First-principles data

| Crystal | Space group | System | Functional | Remark | Computed band gap [eV] | experimental value |
|---|---|---|---|---|---|---|
| InGaN2 | P-4m2 | - | PBE | - | 0.35 | In0.5Ga0.5N (alloy, wurtzite, P63mc): band gap 1.75 eV (film, 295 K, optical absorption) |
| KFeHf2O6 | Amm2 | - | WC | not the ground state | 0.50 | - |
| CsRbCa2Cl6 | P4/mmm | on the lattice of CsRbPb2Cl6 | HSE06@PBE | - | 6.14 | - |
| α-WP2 | - | +3% uniaxial strain along [010] | PBE | - | 0.00 | unstrained WP2 (Cmc21): band gap 0 eV (a metal, no gap) |
| BaCaHf2O6 | P4/mmm | on the lattice of BaSrHf2O6 | PBE0 | - | 5.93 | - |
| Zn3TeO6 | R3 | -2.4% biaxial strain in the (0001) plane | HSE06@PBE | - | 3.18 | - |
| InScAl2N4 | P-42m | - | r2SCAN | - | 2.78 | - |
| TeI2 | P42/mnm | - | rev-vdW-DF2 | - | 0.51 | - |
| ScInN2 | P4/mmm | - | PBEsol | - | 0.34 | - |
| cubic PbTiO3 | - | started as Pmmm | GW (G0W0@PBE) | - | 2.83 | - |
| α-W2C | P-3m1 | - | PBEsol | - | 0.00 | W2C (orthorhombic, Pbcn): band gap 0 eV (metallic, no gap) |
| cubic BaTiO3 | Pm-3m | - | r2SCAN | - | 2.12 | band gap 3.41 eV (thermal gap from high-temperature equilibrium conductivity (above 600 C), conductivity minimum vs PO2) |
| AuCuSn2 | R3 | +2% biaxial strain in the (0001) plane | LDA | - | 0.00 | - |
| Ni2SSe | R-3m | - | r2SCAN | - | 0.00 | - |
| AgPdSn | I4/mmm | - | PBEsol | - | 0.00 | - |
| WZrSiGe | Pmm2 | - | PBEsol | - | 0.00 | - |
| stage-2 LiC12 | - | +2.4% uniaxial strain along [1-100] | vdW-DF-C09 | - | 0.00 | unstrained LiC12 (P6/mmm): band gap 0 eV (a metal, no gap) |
| CuF2 | - | freestanding sheet, +2.4% biaxial strain in its plane | PBE | - | 0.64 | - |
| Na2MgSiO4 | C2221 | on the lattice of Na2CdSiO4 | HSE06@PBE | - | 4.90 | - |
| LuGa2AlO6 | R3 | - | LDA | - | 3.13 | - |
| hexagonal LiO | P63/mmc | - | r2SCAN | - | 2.82 | optical gap 3.0 eV (powder, 295 K, UV/Vis diffuse reflectance) |
| BeAl | P-6m2 | at 6 GPa | PBE | - | 0.00 | - |
| Mo2SeTe3 | - | freestanding sheet | HSE06@PBE | - | 1.66 | - |
| Tl3Al3P3SbAs2 | P31m | at 4 GPa | B3LYP | - | 1.33 | - |
| Pd2Cu2InSnBi2 | P3m1 | +3.38% shear strain between [1-100] and [0001] | LDA | - | 0.00 | - |
| HfSn2GeO8 | Pm | on the lattice of HfTi2GeO8 | HSE06 | - | 3.79 | - |
| GeSiO4 | Cmmm | at 6 GPa | r2SCAN | - | 4.26 | - |
| EuZn2PAs | P3m1 | - | r2SCAN | - | 0.00 | - |
| Sb4STe5 | Pm | +3% uniaxial strain along [001], other dimensions held | PBE0 | - | 1.12 | - |
| PdNi2 | I4/mmm | spins alternating (100) planes | WC | - | 0.00 | - |
| Bi2Te2Se | - | freestanding sheet | PBE0@PBE | - | 1.90 | - |
| Na3LiNb4O12 | C2 | +1.5% biaxial strain in the (001) plane | optB88-vdW | - | 3.65 | - |